{"formula": "Pd3CuAg2", "sg": "P-3m1", "xc": "HSE06", "volume [Å3/atom]": 15.5}
{"formula": "BaMgTe2", "sg": "Cmcm", "xc": "HSE06", "volume [Å3/atom]": 36.8}
{"formula": "rock-salt lead(II) selenide", "case": "P = 2 GPa", "xc": "GGA-PBEsol", "volume [Å3/atom]": 27.4, "measured": "PbSe (Fm-3m) at ambient pressure: volume 28.71 Å³/atom (diffraction)"}
{"formula": "TiIr2Cu", "sg": "P4/mmm", "xc": "SCAN+rVV10", "volume [Å3/atom]": 13.3}